Calculated properties

r2SCAN predicts that rhombohedral Eu₃PaO₆ (europium protactinium oxide) [R-3, no. 148] has a net moment of 2.0 μB per atom.
r2SCAN gives orthorhombic intermetallic Mg₈RuIr₂ [Immm, no. 71] (remark: metallic, and in good metals electrons carry most of the heat) a bulk over shear modulus of 2.20, a longitudinal sound speed of 4.84 km/s, a transverse sound speed of 2.57 km/s, a mean sound speed of 2.88 km/s, a Debye temperature of 330 K and a minimum lattice thermal conductivity of 0.83 W/(m K).
r2SCAN gives tetragonal intermetallic ZrCo₂Zn [P4/mmm, no. 123] a field gradient Vzz (Zr) of 3.92 ×10²¹ V/m², a field gradient's asymmetry (Zr) of 0.00, a quadrupole coupling size (Zr) of 16.7 MHz, a highest NQR line (Zr) of 5.00 MHz, a field gradient Vzz (Co) of -2.72 ×10²¹ V/m² and a field gradient's asymmetry (Co) of 0.09.
r2SCAN gives SrFe2Sn2 [Pmmn] a density of 6.29 g/cm³.
r2SCAN gives trigonal CoCuSb₂ (cobalt copper antimonide) [P-3m1, no. 164] a log moment slope with log volume of 16.9 and a hydrostatic bulk modulus of 104 GPa.
r2SCAN gives trigonal Ba₂O₂H₂BrCl [P3m1, no. 156] an energy of formation of -2.3 eV per atom.
r2SCAN predicts that tetragonal intermetallic PuPd₅Al₂ [I4/mmm, no. 139] has a largest spin moment within a sphere of 4.73 μB.
Experimentally, CuSbSe2 (Pnma) has a Young's modulus of 53 GPa. r2SCAN+rVV10 gives CuSbSe2 [Pm] a shear modulus of 17.7 GPa, a Young's modulus of 45.0 GPa, a Poisson ratio of 0.27, a density of 5.69 g/cm³, a hydrostatic bulk modulus of 23.7 GPa and a universal anisotropy index of 2.8.